Calculated properties

With WC, we obtain for SeSn2Te in P4/mmm, tetragonal (remark: doubtful: it includes the strain energy of another functional's geometry) a mixing enthalpy with respect to Fm-3m SnTe and Fm-3m SnSe of 31.85 meV atom⁻¹.

Calculations on a (110) thin film of Fe-Co-Ni compound Fe5CoNi4 (t_film ≈ 8 Å, surface ∥ parent {310}_tet, Pd replacing the outermost Fe) with v2-sregTM yield a work function Φ of 4.43 eV.

With r²SCAN+D3(BJ)-ATM+SOC, we obtain for vanadium germanide (V5Ge) in Cmmm, orthorhombic a DOS within ~0.2 eV of EF of 0.820 states/eV per atom.

Calculations on Ga substituting for Si (site 9 of 10) in Sn3GeSi10 in Cm (1 in 50) with PBEsol yield a DOS within ~0.4 eV of EF of 0.093 states/eV per atom.

With r²SCAN+SOC, we obtain for the (100) face of Ir-Zn compound Ir3Zn7 in C2/m, monoclinic (13.3 Å thick layer) a DOS within ~0.2 eV of EF of 0.312 states/eV per atom.

Calculations on the (11-20) surface of Ba2CaBiO6 in R-3 (9.2 Å film) with r2SCAN yield a surface energy γ of 0.93 J/m2.

Calculations on Hf4Zr2C3O2 in C2 with r2SCAN yield a volume of 13.4 Å^3/atom.

With LDA, we obtain for calcium hafnium antimonide (CaHfSb2) in R-3m, rhombohedral a DOS within ~0.4 eV of EF of 0.258 states/eV per atom.

Calculations on AlGa3P2Sb2 in C2, monoclinic with HSE06 yield a calculated largest spacing between adjacent energy levels near the Fermi level of 1.614 eV and a calculated energy gap between occupied and unoccupied states of 1.614 eV.

Calculations on a neutral Ta-on-Zn antisite in Ta2MoZn in P4/mmm (32-atom cell) with r2SCAN yield a DOS within ~0.4 eV of EF of 0.525 states/eV per atom.

Experiment gives LaScO3 (Pnma) a band gap of 6.0 eV (onset of optical conductivity). Calculations on orthorhombic LaScO3 in Pnma with OFR2 yield a calculated largest spacing between adjacent energy levels near the Fermi level of 4.087 eV and a calculated energy gap between occupied and unoccupied states of 4.087 eV.

With HSE06, we obtain for the (001) face of barium copper oxide (Ba2CuO4) in I4/mmm, tetragonal (6.4 Å thick layer) (remark: doubtful) a work function Φ of 3.58 eV.